{"formula": "intermetallic ZrTiIr4Cu2", "sg": "P4/mmm, No. 123", "xc": "r2SCAN meta-GGA", "V/N [Å3/atom]": 14.4}
{"formula": "moncheite (platinum ditelluride)", "case": "biaxially strained by -1% in the (0001) plane", "xc": "r2SCAN meta-GGA", "remark": "doubtful", "V/N [Å3/atom]": 26.1, "lab value": "unstrained PtTe2 (P-3m1): volume 24.43 Å³/atom (diffraction)"}
{"formula": "La4SbAs2Te", "sg": "P2/m", "xc": "HSE12", "V/N [Å3/atom]": 31.7}
{"formula": "CaBaSeTe", "sg": "P2_1/m, No. 11", "case": "ordered, space group Pm, 50% unlike pairs", "xc": "HSE06 hybrid DFT", "calculated bandgap [eV]": 2.27}
{"formula": "carbon dioxide", "sg": "P4_2/mnm, No. 136", "case": "initialized in the P41212 phase", "xc": "DFT-LDA", "V/N [Å3/atom]": 12.3, "lab value": "CO2 (Pa-3): volume 14.82 Å³/atom (150 K, diffraction)"}
{"formula": "intermetallic MoPt2Al4", "sg": "R-3m, No. 166", "xc": "vdW-DF2", "remark": "doubtful: it includes the strain energy of another functional's geometry", "formation energy from the elements [eV/atom]": -0.68}
{"formula": "CoNiAs (cobalt nickel arsenide)", "sg": "P4/nmm, No. 129", "xc": "DFT-LDA", "remark": "doubtful: it includes the strain energy of another functional's geometry", "formation energy from the elements [eV/atom]": -0.26}
{"formula": "CdMgGe2O4", "sg": "Pmm2, No. 25", "xc": "B3PW91", "calculated smallest valence-to-conduction band gap at the same k-point [eV]": 1.657}